Calculated properties

NbCo2Ni (#123) by r²SCAN => net magnetic moment 0.22 μB per atom
TiAu2Cu (#99) by PBEsol+SOC => net magnetic moment 0.17 μB per atom
Fe7Al2 (#164), pressure: 3 GPa by HSE06 => net magnetic moment 2.11 μB per atom
MnIr2 (#65), uniaxial ε_[010] = +3.6%, ε⊥ = 0 by r²SCAN => net magnetic moment 0.95 μB per atom
VHfTaO6 (P42nm) by PBEsol => net magnetic moment 0.22 μB per atom
V2MoS5Te (P3m1) by HSE06+D3(BJ) => net magnetic moment 0.24 μB per atom
CoV (#221) by optB88-vdW+SOC => net magnetic moment 0.94 μB per atom
Mn2CoAl (#216), biaxially strained by -3% in the (110) plane by HSE06 (remark: doubtful: the run may have ended in a false, metastable or unconverged electronic or spin state) => net magnetic moment 2.01 μB per atom [measured: unstrained Mn2CoAl (F-43m): saturation moment per atom 0.5 μB (polycrystal, 5 K, SQUID magnetometry)]
CoNi3Pd2 (#156) by PBEsol => net magnetic moment 0.71 μB per atom
Mg2Co3Ga (R-3m) by HSE06 => net magnetic moment 0.98 μB per atom
CrMoPt8 (P4/m) by r²SCAN => net magnetic moment 0.21 μB per atom
B2 TiCo by PBEsol => net magnetic moment 0.37 μB per atom
OsHBr6 (C2/m), at 2 GPa by rVV10 => net magnetic moment 0.00 μB per atom
CoRh3O8 (R-3m) by rVV10 => net magnetic moment 0.12 μB per atom
NiCoS2 (#115) by rVV10 => net magnetic moment 0.00 μB per atom
iron cyanamide (FeCN2) (#166), in the unit cell of MnCN2 by PBEsol => net magnetic moment 0.00 μB per atom
Ag2CoSnS4 (#121), biaxially strained by +1.6% in the (100) plane by r²SCAN => net magnetic moment 0.00 μB per atom
L10 IrMn (#123), +0.75% uniaxial deformation along [001] by SCAN => net magnetic moment 0.00 μB per atom
CuSiO3 (Pmma), +1% biaxial strain in the (001) plane by PBEsol+SOC (remark: not the ground state) => net magnetic moment 0.20 μB per atom
Zr2Nb2CoIrSi4 (#21) by LDA => net magnetic moment 0.10 μB per atom
L12 MnNi3 (Pm-3m), -2% uniaxial strain along [001] by LDA => net magnetic moment 1.06 μB per atom [measured: unstrained MnNi3 (Cu3Au(L1_2) type, ordered, Pm-3m): saturation moment per atom 1.1 μB (extrapolated to 0 K, highest reported value)]
full-Heusler MnFe2Si, sheared by +1.2% between the [110] and [001] axes by v2-sregTM => net magnetic moment 0.75 μB per atom [measured: unstrained MnFe2Si (Fm-3m): saturation moment per atom 0.4625 μB (2 K, spontaneous magnetization)]
La2MnSn (#160) by PBEsol (remark: not the ground state) => net magnetic moment 0.66 μB per atom
TiReS3Se (#156) by optB88-vdW => net magnetic moment 0.10 μB per atom
MnBeZn2O4 (#121), -1.6% uniaxial deformation along [110] by CAM-B3LYP => net magnetic moment 0.62 μB per atom
SrCaMn4P4 (#65) by PBEsol => net magnetic moment 0.48 μB per atom
TiCo2Ni (#123) by PBEsol => net magnetic moment 0.42 μB per atom
Ta6Cr2MoCo3 (Immm) by r2SCAN+rVV10 => net magnetic moment 0.27 μB per atom
BaCuF4 (#127) by WC => net magnetic moment 0.17 μB per atom
Sr2MnO2Cl2 (#139), -0.8% uniaxial deformation along [001] by HSE06 => net magnetic moment 0.71 μB per atom
MnFePtGa (#216), in the unit cell of MnFeNiGa by PBEsol+SOC => net magnetic moment 1.01 μB per atom
Rb2MnI4 (I4/mmm) by r²SCAN => net magnetic moment 0.00 μB per atom